{"compound": "magnesium manganese chloride (Mg2MnCl6)", "space_group": "C2/m, No. 12", "system": "moments aligned ferromagnetically", "method": "B3PW91", "magnetic moment [μB per atom]": 0.56}
{"compound": "N2OZr2", "space_group": "I4/mmm, No. 139", "method": "DFT (LDA)", "calculated band gap [eV]": 1.53}
{"compound": "La-Rh-Ga compound LaRhGa", "space_group": "P-62m, No. 189", "method": "MACE-MPA-0 (machine-learned potential)", "elastic constant C44 [GPa]": 43.38, "Poisson's ratio (Hill average)": 0.336, "longitudinal speed of sound in a polycrystal [km/s]": 3.892, "transverse speed of sound in a polycrystal [km/s]": 1.935, "elastic Debye temperature [K]": 234.1}
{"compound": "Mg-Y-Co compound Mg3Y2Co2", "space_group": "C2/m, No. 12", "system": "+4.5% equibiaxial strain in (010), other strain components zero", "method": "DFT-r2SCAN", "density of states within about 0.2 eV of the Fermi level [states/eV per atom]": 0.721, "energy relative to the unstrained cell [meV/atom]": 27.73, "mean in-plane stress, positive in tension [GPa]": 4.358}
{"compound": "Mg-Pt-Ga compound Mg3Pt4Ga", "space_group": "P4/mmm, No. 123", "method": "DFT-r2SCAN", "formation energy [eV per atom]": -0.84}
{"compound": "C12H12N2Te2", "space_group": "P-1, No. 2", "system": "+1.2% uniaxial strain parallel to [001]", "method": "rVV10", "volume [Å³ per atom]": 11.3, "expt.": "unstrained C12H12N2Te2 (P-1): volume = 11.63 Å³/atom (93 K, diffraction)"}
{"compound": "Hf3PtSe8", "space_group": "P1", "system": "-2% biaxial strain in the (001) plane", "method": "SevenNet-l3i5+D3(BJ) (machine-learned potential)", "volume [Å³ per atom]": 22.5}
{"compound": "aluminum nitride", "space_group": "F-43m, No. 216", "system": "external pressure of 9 GPa", "method": "DFT-PBEsol", "remark": "doubtful", "hole mass (harmonic mean over directions) [m_e]": 0.674}
{"compound": "Bi2Se4SnTe", "space_group": "P1, No. 1", "method": "DFT-PBEsol", "remark": "doubtful", "electron effective mass [electron masses]": 0.29}
{"compound": "BaCaClP", "space_group": "R3m, No. 160", "method": "DFT-PBEsol", "volume [Å³ per atom]": 29.2}
{"compound": "potassium sodium manganese hydride (KNaMnH6)", "space_group": "F-43m, No. 216", "method": "rSCAN", "remark": "doubtful: it includes the strain energy of another functional's geometry", "formation energy [eV per atom]": -0.18}
{"compound": "Nb4Se3S5", "space_group": "Cm", "system": "Cm order with 50% unlike pairs", "method": "rVV10", "volume [Å³ per atom]": 21.1}
{"compound": "Mn4Co3Ni", "space_group": "Amm2", "system": "on the lattice of Ti4Co3Ni", "method": "DFT-r2SCAN", "magnetic moment [μB per atom]": 2.58}
{"compound": "palladium silver bromide (PdAgBr6)", "space_group": "C2/m, No. 12", "system": "+1% equibiaxial strain in (001)", "method": "rev-vdW-DF2", "density of states within about 0.2 eV of the Fermi level [states/eV per atom]": 0.354}
{"compound": "C22H12S2", "space_group": "P21, No. 4", "system": "shear strain of +4.5% between the [010] and [100] directions", "method": "HSE06+D3(BJ)", "remark": "doubtful: the cells may differ in a second way, such as a distortion that only some of them made, so their differences needn't come from the stated change", "electron effective mass [electron masses]": 1.45}
{"compound": "HfWO5", "space_group": "C2/m", "system": "+1% uniaxial strain along [001]", "method": "DFT-PBEsol", "remark": "doubtful", "electron effective mass [electron masses]": 1.36}
{"compound": "ordered SnCd0.5Hg0.5Te2", "space_group": "P2/m, No. 10", "method": "DFT-HSE06", "density of states within about 0.2 eV of the Fermi level [states/eV per atom]": 0.194}
{"compound": "F5PbSb", "space_group": "Cc, No. 9", "method": "OFR2", "remark": "doubtful: it includes the strain energy of another functional's geometry", "formation energy [eV per atom]": -2.31}
{"compound": "UCuGa", "space_group": "P-62m", "method": "DFT-HSE06", "remark": "doubtful: it relaxed to a cell whose proportions differ from the given one's by over 8%", "density of states within about 0.2 eV of the Fermi level [states/eV per atom]": 0.356, "spin polarisation near the Fermi level [%]": 22.21, "largest spin moment on one atom [μB]": 2.341}
{"compound": "rhombohedral CdO4U", "system": "+4.5% equibiaxial strain in (0001)", "method": "DD-RSH-CAM", "calculated smallest direct gap [eV]": 4.725}
{"compound": "Pt3Al", "space_group": "Pm-3m", "method": "optB88-vdW", "calculated band gap [eV]": 0.00}
{"compound": "Ge2Si2TaTi", "space_group": "F222, No. 22", "method": "DFT-r2SCAN", "elastic Debye temperature [K]": 509.1}
{"compound": "Mg2Hg3Te5", "space_group": "I-4m2", "system": "+0.8% biaxial strain in the (001) plane", "method": "DFT-r2SCAN", "volume [Å³ per atom]": 35.0}
{"compound": "Ba-Mg-Ga compound BaMgGa4", "space_group": "P6/mmm, No. 191", "method": "DFT-PBEsol", "formation energy [eV per atom]": -0.37}